DFT results

When vacancy-ordered double perovskite Cs₂HfCl₆ (+3% biaxial strain in the (110) plane) is calculated with PET-OMat-S+D3(BJ) (machine-learned potential), the atomic volume is 33 Å³ per atom.

We ran PBE on Ru (P6₃/mmc, hexagonal) (remark: without LO-TO splitting) and found that its top zone-centre optical mode is 222 cm⁻¹.

When FeB (Pnma, orthorhombic) (-1.2% uniaxial strain along [010]) is calculated with MACE-MPA-0 (machine-learned potential), the strain energy per atom is 0.956 meV/atom and the uniaxial stress σ (positive in tension) is -3.292 GPa.

We ran r²SCAN on Zn₂SSe (P3m1, trigonal) (+1.6% biaxial strain in the (0001) plane) and found that its hole eff. mass (directional harmonic avg.) is 0.400 m₀, its strain energy per atom is 4.676 meV/atom and its average in-plane stress (tensile positive) is 2.189 GPa.

When Nb₂MoSi₆ (C222, orthorhombic) (-0.75% biaxial strain in the (001) plane) is calculated with MACE-MPA-0 (machine-learned potential), the strain energy per atom is 1.917 meV/atom and the average in-plane stress (tensile positive) is -2.925 GPa.

We ran PBE+U on Ca₂Cr₂BO₇ (P4̄2₁m, tetragonal) and found that its formation energy from the elements is -2.6 eV atom⁻¹.

When CuGaSTe (R3m) is calculated with PBEsol, the atomic volume is 22 Å³ per atom.

When 1T-HfSe2 (P-3m1) (-2% biaxial strain in the (0001) plane) is calculated with PBE0 (remark: doubtful: the step to a band edge, which was taken from another method's bands, may not hold here), the computed energy band gap is 1.3 eV. In experiments on unstrained HfSe2 (CdI2-type layered hexagonal, P-3m1), the band gap is 1.22 eV (single crystal, 300 K, optical absorption).

We ran non-SCC DFTB (tight binding) on α-cristobalite SiO2 (P41212) (at 8 GPa) and found that its atomic volume is 10 Å³ per atom. Experimentally, SiO2 (P41212) at ambient pressure has a volume of 14.36 Å³/atom (301 K, diffraction).

When PdNiAgIn₂ (P3m1, trigonal) (-0.75% biaxial strain in the (0001) plane) is calculated with PBEsol, the atomic volume is 18 Å³ per atom.

We ran PBEsol on TiNb₃CN₃ (P4/mmm, tetragonal) (-2% biaxial strain in the (001) plane) (remark: doubtful) and found that its strain energy per atom is 19.95 meV/atom.

When Ba₂ZrSnO₆ (P4/mmm, tetragonal) (+0.5% uniaxial strain along [100]) is calculated with HSE06@PBE, the computed smallest direct gap is 4.252 eV. As measured, unstrained BaZr0.5Sn0.5O3 (alloy, Pm-3m) has a band gap of 4.2 eV (UV-vis diffuse reflectance at room temperature).

We ran PBEsol on In₂Ga₂PSb₃ (R3m, rhombohedral) and found that its formation energy from the elements is -0.1 eV atom⁻¹.

When Mo (Im3̄m, cubic) is calculated with r²SCAN, the bulk elastic modulus is 275 GPa. When it is measured, the bulk modulus is 272.5 GPa (300 K).

When MgZnO₂ (Ima2, orthorhombic) (+0.75% uniaxial strain along [010]) is calculated with MACE-MPA-0 (machine-learned potential), the atomic volume is 12 Å³ per atom.

When a sheet of Ge2CO2 (+3% biaxial strain in its plane) is calculated with PET-MAD-S 1.6 (machine-learned potential), the strain energy per atom is 17.74 meV/atom and the avg. in-plane σ2D (tension > 0) is 4.573 N/m.

We ran rVV10 on Mn₂AsBr (P3m1, trigonal) (at 4 GPa) and found that its atomic volume is 20 Å³ per atom.

When AlCu (Pm3̄m, cubic) is calculated with r²SCAN, the density of electronic states g(E) within roughly 0.2 eV on either side of the Fermi level is 0.290 states/eV per atom, the average vF is 9.107 10⁵ m/s and the E − E(P1̄) is 64.00 meV/atom.

We ran HSE06+D3(BJ) on Cd4SiS6 (Cc) and found that its computed energy band gap is 2.7 eV. Experimentally, it has a band gap of 2.75 eV (monoclinic).

We ran r²SCAN on rhombohedral Bi (R3̄m, rhombohedral) and found that its density of electronic states g(E) within roughly 0.2 eV on either side of the Fermi level is 0.075 states/eV per atom.

We ran PBEsol on Mg₂ZnO₃ (P3̄m1, trigonal) and found that its lowest q = 0 optical phonon frequency ν_opt (minus sign if imaginary) is 142.7 cm⁻¹ and its one-third of the trace of the high-frequency dielectric tensor is 3.719.

We ran MACE-MPA-0 (machine-learned potential) on BaSrZr2O6 (Amm2) (started as Cm) and found that its formation energy from the elements is -3.4 eV atom⁻¹.

When La₂RuScO₆ (P4/mmm, tetragonal) is calculated with HSEsol (remark: doubtful), the net magnetic moment μ is 0.1 Bohr magnetons per atom.

When Ruddlesden–Popper Sr₃Ir₂O₇ (Ccce, orthorhombic) (+1% uniaxial strain along [100]) is calculated with PBEsol, the strain energy per atom is 0.427 meV/atom and the uniaxial stress σ (positive in tension) is 1.050 GPa.